First-principles data

At the PET-OMAD-S (machine-learned potential) level, Sn4Ge9C3 (P3m1) shows a C44 of 31.68 GPa, a polycrystalline Poisson's ratio ν (Hill average) of 0.288, a Vickers hardness (empirical model) of 5.462 GPa, an aggregate compressional wave velocity V_P of 4.577 km s⁻¹, a shear sound speed (polycrystalline) of 2.496 km s⁻¹ and a Debye temperature derived from elastic moduli of 301.3 K. At the MACE-MPA-0+D3(BJ) (machine-learned potential) level, Li2HgSiTe4 (#121) shows a C44 of 11.57 GPa, a polycrystalline Poisson's ratio ν (Hill average) of 0.358, an aggregate compressional wave velocity V_P of 2.833 km s⁻¹, a shear sound speed (polycrystalline) of 1.331 km s⁻¹ and a Debye temperature derived from elastic moduli of 144.3 K. At the MACE-MPA-0 (machine-learned potential) level, TiO2 (P3221) shows a C44 of 15.57 GPa, a polycrystalline Poisson's ratio ν (Hill average) of 0.300, an aggregate compressional wave velocity V_P of 4.964 km s⁻¹, a shear sound speed (polycrystalline) of 2.653 km s⁻¹ and a Debye temperature derived from elastic moduli of 326.6 K. When TiO2 (phase not stated) is measured, the Debye temperature is 760 K (limit as T approaches 0 K). When TiO2 (rutile, P42/mnm) is measured, the Poisson's ratio is 0.277 (single crystal, 298 K, Hill average from single-crystal constants, ultrasonic pulse), the longitudinal speed of sound is 9.2 km/s (single crystal, 298 K, Hill average from single-crystal constants, Brillouin scattering) and the transverse speed of sound is 5.137 km/s (single crystal, 298 K, Hill average from single-crystal constants, ultrasonic pulse). At the PET-OMAD-S (machine-learned potential) level, Ti6InAlC2 (P4/mmm) shows a C44 of 71.99 GPa. According to SevenNet-l3i5+D3(BJ) (machine-learned potential), Sr2ScTaO6 (P4/mmm) has a C44 of 65.26 GPa. According to PET-OMat-S (machine-learned potential), Pd3Ni5Ge2Si2 (#156) has a C44 of 45.85 GPa, a polycrystalline Poisson's ratio ν (Hill average) of 0.377, an aggregate compressional wave velocity V_P of 4.483 km s⁻¹, a shear sound speed (polycrystalline) of 1.992 km s⁻¹ and a Debye temperature derived from elastic moduli of 284.2 K. At the MACE-MPA-0 (machine-learned potential) level, Sc2ZnGeO6 (P-6m2) shows a C44 of 62.55 GPa. According to PET-MAD-S 1.6 (machine-learned potential), In2NSb (#115) has a C44 of 25.09 GPa, a polycrystalline Poisson's ratio ν (Hill average) of 0.377, an aggregate compressional wave velocity V_P of 3.892 km s⁻¹, a shear sound speed (polycrystalline) of 1.732 km s⁻¹ and a Debye temperature derived from elastic moduli of 202.2 K. According to SevenNet-l3i5 (machine-learned potential), Ta5Ti2C6Si (#160) has a C44 of 115.8 GPa, a polycrystalline Poisson's ratio ν (Hill average) of 0.297, an aggregate compressional wave velocity V_P of 5.965 km s⁻¹, a shear sound speed (polycrystalline) of 3.207 km s⁻¹ and a Debye temperature derived from elastic moduli of 468.4 K. According to optB86b-vdW, Cu3Au-type Ni3Pt has a C44 of 131.5 GPa and a highest spin magnetic moment among all atomic sites of 0.679 μB. At the PET-OMat-S (machine-learned potential) level, ScGa2AlN4 (#111) shows a C44 of 100.9 GPa. According to SevenNet-l3i5 (machine-learned potential), ordered GeS0.5Se0.5 (#166) has a C44 of 44.94 GPa, a polycrystalline Poisson's ratio ν (Hill average) of 0.257, an aggregate compressional wave velocity V_P of 4.430 km s⁻¹, a shear sound speed (polycrystalline) of 2.533 km s⁻¹ and a Debye temperature derived from elastic moduli of 300.9 K. At the rVV10 level, cubic ZrC shows a C44 of 148.7 GPa, a polycrystalline Poisson's ratio ν (Hill average) of 0.207, an aggregate compressional wave velocity V_P of 8.140 km s⁻¹, a shear sound speed (polycrystalline) of 4.949 km s⁻¹ and a Debye temperature derived from elastic moduli of 686.7 K. In the lab, ZrC (Fm-3m) shows a C44 of 159.3 GPa (rock salt, single crystal), a Poisson's ratio of 0.2, a longitudinal speed of sound of 8.24 km/s (298 K) and a Debye temperature of 617 K (NaCl type, 298 K, diffraction, X-ray Debye-Waller factors). According to DFT (PBEsol), Ru (Fm-3m) has a C44 of 265.5 GPa, a polycrystalline Poisson's ratio ν (Hill average) of 0.257, an aggregate compressional wave velocity V_P of 6.976 km s⁻¹, a shear sound speed (polycrystalline) of 3.989 km s⁻¹ and a Debye temperature derived from elastic moduli of 556.0 K. As measured, Ru (A3, P63/mmc) has a Debye temperature of 580 K. As measured, Ru (P63/mmc) has a transverse speed of sound of 3668 m/s (polycrystal, 293 K). As measured, Ru (hcp, P63/mmc) has a Poisson's ratio of 0.25 and a longitudinal speed of sound of 6530 m/s, or 6.53 km/s (293 K). According to DFT (PBE), ScSb (#225) (lattice parameters set to ScBi values) has a C44 of 24.08 GPa. At the DFT (PBE) level, KGaSe2 (#122) shows a C44 of 13.45 GPa. At the DFT (PBEsol) level, Pt shows a C44 of 80.26 GPa, a polycrystalline Poisson's ratio ν (Hill average) of 0.392, an aggregate compressional wave velocity V_P of 4.201 km s⁻¹, a shear sound speed (polycrystalline) of 1.771 km s⁻¹ and a Debye temperature derived from elastic moduli of 241.7 K. In experiments on it, the C44 is 77 GPa (extrapolated to 0 K), the Poisson's ratio is 0.39 (fcc, 293 K), the longitudinal speed of sound is 4.08 km/s (polycrystal), the transverse speed of sound is 1690 m/s, or 1.69 km/s (fcc) and the Debye temperature is 230 K (approximate value). According to rigid-ion Morse (force field), Mg2GeSnO6 (#146) has a C44 of 57.77 GPa, a polycrystalline Poisson's ratio ν (Hill average) of 0.294, an aggregate compressional wave velocity V_P of 7.188 km s⁻¹, a shear sound speed (polycrystalline) of 3.885 km s⁻¹ and a Debye temperature derived from elastic moduli of 586.5 K. According to PET-OMat-S (machine-learned potential), SnSb2Se2Te2 (R-3m) has a C44 of 25.86 GPa, a polycrystalline Poisson's ratio ν (Hill average) of 0.344, an aggregate compressional wave velocity V_P of 3.302 km s⁻¹, a shear sound speed (polycrystalline) of 1.612 km s⁻¹ and a Debye temperature derived from elastic moduli of 175.5 K. According to MACE-MPA-0 (machine-learned potential), GaBN2 (#156) has a C44 of 79.90 GPa, a polycrystalline Poisson's ratio ν (Hill average) of 0.322, a Vickers hardness (empirical model) of 11.97 GPa, an aggregate compressional wave velocity V_P of 7.639 km s⁻¹, a shear sound speed (polycrystalline) of 3.913 km s⁻¹ and a Debye temperature derived from elastic moduli of 634.5 K. At the PET-MAD-S 1.6+D3(BJ) (machine-learned potential) level, Al2ScInN4 (#160) shows a C44 of 140.1 GPa. At the MACE-MPA-0 (machine-learned potential) level, TaWCrP3 (#156) shows a C44 of 146.6 GPa. At the DFT (PBE) level, ZrN (#225) (lattice parameters set to InN values) shows a C44 of 111.9 GPa, a polycrystalline Poisson's ratio ν (Hill average) of 0.223, an aggregate compressional wave velocity V_P of 7.223 km s⁻¹, a shear sound speed (polycrystalline) of 4.312 km s⁻¹ and a Debye temperature derived from elastic moduli of 604.7 K. When unstrained ZrN (B1, Fm-3m) is measured, the Debye temperature is 515 K (calorimetric, computed per mole of metal atoms only, low-temperature specific heat). When unstrained ZrN (Fm-3m) is measured, the Poisson's ratio is 0.25. When unstrained ZrN (rock salt, Fm-3m) is measured, the C44 is 138 GPa. At the GFN1-xTB (tight binding) level, ZrSi5C6 (P3m1) shows a C44 of -58.74 GPa. According to DFT (PBEsol), Hg3SeTe2 (#119) (remark: doubtful) has a C44 of 19.51 GPa, a polycrystalline Poisson's ratio ν (Hill average) of 0.366, an aggregate compressional wave velocity V_P of 2.801 km s⁻¹, a shear sound speed (polycrystalline) of 1.289 km s⁻¹ and a Debye temperature derived from elastic moduli of 135.4 K. According to MACE-MPA-0 (machine-learned potential), Cu2InScO4 (#164) has a C44 of 15.23 GPa, a polycrystalline Poisson's ratio ν (Hill average) of 0.366, an aggregate compressional wave velocity V_P of 5.684 km s⁻¹, a shear sound speed (polycrystalline) of 2.611 km s⁻¹ and a Debye temperature derived from elastic moduli of 365.7 K. According to MACE-MPA-0+D3(BJ) (machine-learned potential), ordered In1.5Al0.5O3 (#146) has a C44 of 76.51 GPa, a polycrystalline Poisson's ratio ν (Hill average) of 0.304, an aggregate compressional wave velocity V_P of 6.480 km s⁻¹, a shear sound speed (polycrystalline) of 3.436 km s⁻¹ and a Debye temperature derived from elastic moduli of 503.9 K. At the PET-MAD-S 1.6 (machine-learned potential) level, LiPbAs (#131) shows a C44 of 3.54 GPa. According to MACE-MPA-0 (machine-learned potential), FePd2PtNi4 (P4mm) has a C44 of 111.4 GPa, a polycrystalline Poisson's ratio ν (Hill average) of 0.320, an aggregate compressional wave velocity V_P of 5.230 km s⁻¹, a shear sound speed (polycrystalline) of 2.689 km s⁻¹ and a Debye temperature derived from elastic moduli of 382.2 K. At the PET-MAD-S 1.6 (machine-learned potential) level, InScAlN3 (#156) shows a C44 of 56.81 GPa, a polycrystalline Poisson's ratio ν (Hill average) of 0.323, an aggregate compressional wave velocity V_P of 7.139 km s⁻¹, a shear sound speed (polycrystalline) of 3.648 km s⁻¹ and a Debye temperature derived from elastic moduli of 511.7 K. According to MACE-MPA-0 (machine-learned potential), Bi2InGaO6 (#187) has a C44 of 69.71 GPa, a polycrystalline Poisson's ratio ν (Hill average) of 0.350, an aggregate compressional wave velocity V_P of 4.964 km s⁻¹, a shear sound speed (polycrystalline) of 2.384 km s⁻¹ and a Debye temperature derived from elastic moduli of 325.5 K. According to PET-MAD-S 1.6+D3(BJ) (machine-learned potential), Y2ScInN4 (#119) has a C44 of 116.9 GPa, a polycrystalline Poisson's ratio ν (Hill average) of 0.232, an aggregate compressional wave velocity V_P of 7.362 km s⁻¹, a shear sound speed (polycrystalline) of 4.351 km s⁻¹ and a Debye temperature derived from elastic moduli of 606.5 K.